## Cd$_{4}$In$_{6}$O$_{12}$Te (space group No. 217)
DSH results
computed E$_{gap}$: 3.05 eV

## Mg$_{4}$LaZn (space group No. 123)
MACE-MPA-0 (machine-learned potential) results
remark: without LO-TO splitting
highest-frequency Γ mode without LO–TO splitting: 222 cm-1

## 8H-ZnS (space group P63mc), -1.2% biaxial strain in the (10-10) plane
MACE-MPA-0 (machine-learned potential) results
cell volume per atom: 19.9 Å^3/atom
lab value: unstrained ZnS (8-layer polytype, P63mc): volume 19.71 Å³/atom (diffraction)

## Nd$_{2}$AuZnSi$_{2}$ (space group No. 187)
SevenNet-0 (machine-learned potential) results
single-crystal elastic constant C44: 23.38 GPa
Poisson's ratio (Voigt–Reuss–Hill average): 0.372
v$_{L}$ (polycrystal): 3.846 km/s
polycrystalline shear wave velocity: 1.735 km/s
Debye temperature from elastic wave velocities: 208.2 K

## zinc germanium nitride (space group No. 160)
DFT-PBEsol results
computed E$_{gap}$: 0.00 eV
lab value: ZnGeN2 (Pna21): band gap 3.3 eV (approximate value)

## GaAl$_{4}$N$_{2}$Sb$_{3}$ (space group No. 119)
vdW-DF2 results
DOS near E$_{F}$ (about ±0.2 eV): 0.380 states/eV per atom

## WSnO$_{4}$ (space group No. 52), +2.25% biaxial strain in the (100) plane, other dimensions held
PET-OMAD-S (machine-learned potential) results
strain energy E$_{s}$: 7.385 meV/atom
mean biaxial stress (tension positive): 3.734 GPa

## ScGaAl$_{2}$O$_{6}$ (space group No. 160)
DFT-PBEsol results
cell volume per atom: 10.1 Å^3/atom

## AlGaS$_{3}$ (space group No. 9)
WC results
orientationally averaged effective hole mass (harmonic average): 1.345 m₀
Ga$_{2}$S$_{3}$–Al$_{2}$S$_{3}$ mixing energy (Cc endmembers as reference): 2.310 meV/atom

## MgTaAu$_{2}$ (space group No. 139)
DFT (r2SCAN) results
formation enthalpy: -0.14 eV atom⁻¹

## CsGaAsH (space group P3m1)
hybrid DFT (HSE06) results
largest normal-mode wavenumber at the simulation cell's Brillouin-zone center: 1638 cm-1

## Ba$_{2}$MgS$_{2}$I$_{2}$ (space group No. 139)
PBEsol+D3(BJ) results
cell volume per atom: 29.5 Å^3/atom

## ordered W$_{0.5}$Mo$_{0.5}$Si$_{1.75}$Ge$_{0.25}$ (space group No. 107), at 4.5 GPa
DFT (r2SCAN) results
volume change: -1.946 %

## ordered Cd$_{0.25}$Hg$_{0.25}$Zn$_{0.5}$Se (space group No. 8), -2% uniaxial strain along [100]
PET-MAD-S 1.6+D3(BJ) (machine-learned potential) results
min. optical phonon freq. at Γ (imag. as negative): 25.00 cm-1

## zinc-blende cadmium selenide (space group No. 216), +1% biaxial strain in the (110) plane
PBE0 results
computed E$_{gap}$: 1.80 eV
lab value: unstrained CdSe (zincblende, F-43m): band gap 1.7 eV (300 K)

## NaBaSb (space group No. 216)
MS2 results
computed smallest valence-to-conduction band gap at the same k-point: 1.764 eV

## ordered Sn$_{0.375}$Si$_{0.625}$ (space group No. 160)
r2SCAN+rVV10+SOC results
cell volume per atom: 25.1 Å^3/atom

## TaVPd$_{2}$Al$_{2}$ (space group No. 115)
MACE-MPA-0 (machine-learned potential) results
bulk modulus B: 115 GPa

## Ta2O5 (space group C2/m)
MACE-MPA-0 (machine-learned potential) results
remark: doubtful: it relaxed to a cell whose proportions differ from the given one's by over 8%
cell volume per atom: 18.8 Å^3/atom
lab value: Ta2O5 (Pmmm): volume 12.73 Å³/atom (diffraction)

## HgSnS$_{2}$ (space group No. 166)
DFT-PBEsol results
computed E$_{gap}$: 0.00 eV

## Hf$_{4}$Mo (space group No. 87)
hybrid DFT (HSE06) results
DOS near E$_{F}$ (about ±0.2 eV): 0.838 states/eV per atom

## ordered Mg$_{0.25}$Cd$_{0.75}$S (space group No. 121)
AM05 results
cell volume per atom: 24.7 Å^3/atom

## CrB-type niobium monoboride (space group No. 63)
PBEsol+DMFT results
long-time d-shell moment in the paramagnet (maximum over sites): 0.068 μB
largest instantaneous d-shell magnetic moment: 1.682 μB
quasiparticle mass enhancement: 1.067

## C15 LaIr$_{2}$, on the lattice of NdIr2
MACE-MPA-0 (machine-learned potential) results
min. optical phonon freq. at Γ (imag. as negative): 77.08 cm-1

## Al$_{7}$Sb (space group No. 187)
OFR2 results
cell volume per atom: 17.6 Å^3/atom

## iodine monobromide (space group No. 14), at 3 GPa
HSE06+D3(BJ) results
computed E$_{gap}$: 2.42 eV

## V$_{2}$W (space group No. 164)
DFT (LDA) results
cell volume per atom: 13.5 Å^3/atom

## In$_{2}$ZrF$_{6}$ (space group No. 164), -1.2% biaxial strain in the (0001) plane
r2SCANh results
computed smallest valence-to-conduction band gap at the same k-point: 4.481 eV

## ordered ScAl$_{0.5}$In$_{0.5}$ (space group No. 225)
BEEF-vdW results
bulk modulus B: 69 GPa

## Pb3GeS3Se (space group Pmmm)
DFT (r2SCAN) results
remark: without LO-TO splitting
highest-frequency Γ mode without LO–TO splitting: 204 cm-1

## Hf$_{4}$PdHg (space group No. 123)
SevenNet-l3i5 (machine-learned potential) results
single-crystal elastic constant C44: 37.72 GPa
Poisson's ratio (Voigt–Reuss–Hill average): 0.420
v$_{L}$ (polycrystal): 3.320 km/s
polycrystalline shear wave velocity: 1.233 km/s
Debye temperature from elastic wave velocities: 151.8 K

## NbRuCu$_{2}$ (space group No. 123)
DFT-PBEsol results
Debye temperature from elastic wave velocities: 355.3 K